Simulation summary

Calculations on wurtzite CdS (space group P63mc) (+3% biaxial strain in the (0001) plane, other dimensions held) with PBE yield a lowest optical phonon frequency at Γ (imaginary shown as negative) of 46.18 cm⁻¹.
Calculations on cubic Nb₂SrBaO₆ (space group Fm3̄m) with MACE-MPA-0 (machine-learned potential) yield a lowest optical phonon frequency at Γ (imaginary shown as negative) of -51.10 cm⁻¹.
Calculations on CSi3 (space group P3m1) with GFN1-xTB (tight binding) yield a lowest optical phonon frequency at Γ (imaginary shown as negative) of 126.5 cm⁻¹.
Calculations on AuGaSeTe (space group P4/mmm) with MACE-MPA-0 (machine-learned potential) yield a lowest optical phonon frequency at Γ (imaginary shown as negative) of -51.78 cm⁻¹.
Calculations on alpha-quartz-type BPO₄ with PBEsol yield a lowest optical phonon frequency at Γ (imaginary shown as negative) of 87.49 cm⁻¹, a mean electronic dielectric constant ε∞ of 2.824, a polarization-averaged long-wavelength refractive index of 1.681 and a linear birefringence (e-ray index minus o-ray index) of 0.017. In the lab, it shows a refractive index of 1.642 (quartz type, at 589 nm, mean index). In the lab, BPO4 (I-4) shows a size of the birefringence of 0.0056 (at 589 nm). In the lab, BPO4 (tetragonal I-4) shows an electronic permittivity of 2.7 (single crystal, in the basal plane, 300 K, FTIR reflectivity).
With PET-OMat-S+D3(BJ) (machine-learned potential), we obtain for orthorhombic HgZnSTe (space group Pmm2) (+4.5% shear deformation between [100] and [001]) a lowest optical phonon frequency at Γ (imaginary shown as negative) of 30.19 cm⁻¹.
With r2SCAN, we obtain for inverse Heusler Mn2CoAl (space group F-43m) (+2.4% biaxial strain in the (001) plane) (remark: doubtful) a lowest optical phonon frequency at Γ (imaginary shown as negative) of 165.0 cm⁻¹.
With PBEsol, we obtain for tetragonal NaSbO₂ (space group P4mm) a lowest optical phonon frequency at Γ (imaginary shown as negative) of 187.5 cm⁻¹.
With PET-MAD-S 1.6 (machine-learned potential), we obtain for KWN2F (space group P4/mmm) a lowest optical phonon frequency at Γ (imaginary shown as negative) of -487.8 cm⁻¹.
Calculations on trigonal Hg₆S₃Se₂Te (space group P3m1) with MACE-MPA-0 (machine-learned potential) yield a lowest optical phonon frequency at Γ (imaginary shown as negative) of 15.19 cm⁻¹.
Calculations on tetragonal Ga₂S₂Te (space group I4₁md) (pressure: 2 GPa) with PBEsol yield a lowest optical phonon frequency at Γ (imaginary shown as negative) of 51.73 cm⁻¹.
With PET-MAD-S 1.6 (machine-learned potential), we obtain for orthorhombic CuHgMg (space group Imma) a lowest optical phonon frequency at Γ (imaginary shown as negative) of -47.44 cm⁻¹.